Calculated properties

Sb2Se2Te, 2D sheet, strained +0.75% along both in-plane axes | revPBE+SOC | mean electron effective mass 0.11 electron masses
layered alpha-lithium aluminium oxide, under biaxial strain of +0.75% in the (0001) plane | GGA-PBEsol | mean electron effective mass 0.51 electron masses
BAlP2 [P3m1] | GGA-PBE | bulk modulus 103 GPa
hexagonal Sr5Co5In [P-6m2, hexagonal] | GGA-PBE | volume 25.9 Å³ per atom
orthorhombic ZnHgSeTe [Pmm2, orthorhombic], under biaxial strain of +1.5% in the (001) plane | GGA-PBE | theoretical band gap 0.00 eV
ilmenite-type ZnSnO3 [R-3] | GGA-PBE | hole mass (harmonic mean over directions) 2.889 m_e
trigonal NiAu2InSn [P3m1, trigonal], pressure: 3 GPa | GGA-PBE | volume 19.9 Å³ per atom
trigonal Ga2AlAs3 [P3m1, trigonal], under biaxial strain of -2.25% in the (0001) plane | GW (G0W0 from PBE) | theoretical band gap 1.62 eV
rhombohedral RbAuC2N2 [R-3, rhombohedral], under biaxial strain of -0.8% in the (0001) plane | revPBE | theoretical band gap 3.66 eV
orthorhombic Na3Cu3P2 [Pmmm, orthorhombic] | GGA-PBEsol | formation energy 0.24 eV per atom
monoclinic In6Ga2Te3Se5 [Pm, monoclinic], under biaxial strain of -2% in the (001) plane | HSE06@PBE | theoretical smallest direct gap 0.964 eV
trigonal GeBi3SbS7 [P3m1, trigonal], under biaxial strain of -3% in the (0001) plane | HSE06@PBE | theoretical band gap 1.02 eV
Sr2BiTaO6 [R-3], +3% biaxial strain in the (0001) plane, other dimensions held | HSE | theoretical band gap 3.36 eV
orthorhombic Pb2GaNbO6 [Amm2, orthorhombic] | r²SCAN | formation energy -2.06 eV per atom
orthorhombic TbReMnGe2 [Imma, orthorhombic] | GGA-PBE | volume 17.7 Å³ per atom
Ag2ZnSnTe4 [Aem2] | GGA-PBEsol | volume 31.4 Å³ per atom
cubic dicopper sulfide [Pn-3m, cubic], under biaxial strain of +1.5% in the (001) plane | GGA-PBEsol | theoretical smallest direct gap 1.167 eV [observed: Cu2S (γ): smallest direct gap = 1.83 eV (film, 300 K, transmission and reflection)]
hexagonal barium diiodide [P-62m, hexagonal] | PBE+D3(BJ) | energy relative to the Pnma structure 1.67 meV/atom
orthorhombic Fe2PtPdNi4 [Pmmm, orthorhombic], under biaxial strain of -2% in the (001) plane | GGA-PBEsol | density of states within about 0.2 eV of the Fermi level 0.835 states/eV per atom | spin polarisation near the Fermi level -59.91 % | largest spin moment on one atom 2.955 μB | energy relative to the unstrained cell 9.633 meV/atom | mean in-plane stress, positive in tension -6.545 GPa
wurtzite cuprous hydride | MACE-MPA-0 (machine-learned potential) | volume 8.0 Å³ per atom [observed: volume = 8.36 Å³/atom (diffraction)]
trigonal Cd6S2Se3Te [P31m, trigonal], uniaxial strain ∥ [0001]: +1.2% | HSE06@PBE | theoretical band gap 1.61 eV
hexagonal LiMg7 [P-6m2, hexagonal] | PET-OMat-S (machine-learned potential) | elastic constant C44 18.98 GPa | Poisson's ratio (Hill average) 0.243 | longitudinal speed of sound in a polycrystal 5.857 km/s | transverse speed of sound in a polycrystal 3.411 km/s | elastic Debye temperature 401.1 K
bcc wolfram | GFN1-xTB (tight binding) | bulk modulus 285 GPa [observed: bulk modulus = 323 GPa]
orthorhombic MoReSn2S8 [Pmm2, orthorhombic] | LAK (remark: doubtful: it includes the strain energy of another functional's geometry) | formation energy -0.29 eV per atom
CdZnTe2 [I-42d] | DFT-LDA | elastic constant C33 62.53 GPa | elastic constant C44 24.49 GPa | Poisson's ratio (Hill average) 0.335 | longitudinal speed of sound in a polycrystal 3.501 km/s | transverse speed of sound in a polycrystal 1.743 km/s | elastic Debye temperature 186.2 K
monoclinic ordered GeS0.25Se0.75 [Pm, monoclinic] | DFT-LDA | theoretical band gap 0.70 eV [observed: GeS0.25Se0.75 (alloy, Pnma): band gap = 1.27 eV (nanostructure, diffuse reflectance)]
orthorhombic Co2Pt3PdSi3 [Amm2, orthorhombic] | PET-OMat-S (machine-learned potential) (remark: without LO-TO splitting) | highest zone-center phonon frequency 417 cm⁻¹
SrMgVO4 [I4mm], at 5 GPa | GGA-PBE | net magnetic moment 0.12 μB per atom
trigonal ordered InSe0.5S0.5 [P3m1, trigonal] | r²SCAN+D3(BJ) | mean electron effective mass 0.16 electron masses
cadmium dichloride, 2D sheet | GGA-PBE | formation energy -1.15 eV per atom
monoclinic TaVMoSi6 [P2, monoclinic], pressure: 3 GPa | GGA-PBE | lattice constant a 4.645 Å | lattice constant b 6.461 Å | lattice constant c 4.655 Å | density 6.779 g/cm³ | mean distance to the nearest neighbour 2.508 Å | shortest distance from V to its first shell of neighbours 2.505 Å
tetragonal tantalum(V) fluoride [I4/m, tetragonal] | r²SCAN+D3(BJ) (remark: without LO-TO splitting) | highest zone-center phonon frequency 720 cm⁻¹